r2SCAN meta-GGA predicts that Nb2CP in P63/mmc has a unit cell dimension a of 3.304 Å and a unit-cell parameter c of 11.54 Å. In experiments on it, a = 3.287, c = 11.553 Å (293 K, powder XRD).
DFT-LDA predicts that Ta₂Al₃ in Fdd2, orthorhombic (remark: doubtful: it includes the strain energy of another functional's geometry) has a heat of formation of -0.20 eV per atom. In the lab, Ta2Al3 (phase not stated) shows a formation enthalpy of -94.6 kJ/mol (298 K, Knudsen effusion mass spectrometry).
r2SCAN+rVV10 predicts that phosphorus replacing arsenic (P(As)) in SrFe₂NAs in Cmcm, orthorhombic (1 in 6) (remark: doubtful: it includes the strain energy of another functional's geometry) has a substitutional energy of -4.16 eV.
DFT (PBEsol) gives TiIrZnGa in F-43m, cubic (remark: doubtful: the cell is unstable against strain in DFT) a C11 of 167.1 GPa, a C12 of 192.6 GPa and a C44 of 98.72 GPa.
r2SCAN+D4 gives the (10-11) surface of Sr4In2Ga in R-3m (14.3 Å film) a surface energy of 0.69 J/m2.
DFT-LDA gives Y₄TeSSe₄ in Cm, monoclinic a heat of formation of -1.97 eV per atom.
DFT (PBEsol) predicts that Mn substituting for As in β-As2Te3 in R-3m (1 in 14) has a total spin moment per cell of 4 μB and a max. atomic spin moment ms of 4.051 μB.
HSE06 hybrid DFT gives a neutral vacant zinc site (Va(Zn)) (next to 6 Ga and 4 Zn) in LaZn₅Ga₇ in C2, monoclinic (26-atom cell) a density of electronic states g(E) within roughly 0.4 eV on either side of the Fermi level of 0.298 states/eV per atom.
r2SCAN-L predicts that Ag3AsSe4 in P-43m has a density of electronic states g(E) within roughly 0.4 eV on either side of the Fermi level of 0.420 states/eV per atom.
DFT (PBEsol) predicts that a neutral interstitial hydrogen atom (Hᵢ) in Sr₂SnS₃Se in Ama2, orthorhombic (28-atom cell) has a total spin moment per cell of 1 μB and a max. atomic spin moment ms of 0.169 μB.
mBEEF predicts that Sc₂Se₃ in P2₁/m, monoclinic has a calculated Eg of 1.53 eV. Experiment gives Sc2Se3 (Fddd) a band gap of 2.13 eV.
DFT (PBEsol) predicts that MgCuP in P-62m has a frequency of the lowest Γ-point optical mode (negative values denote imaginary frequencies) of 91.08 cm^-1.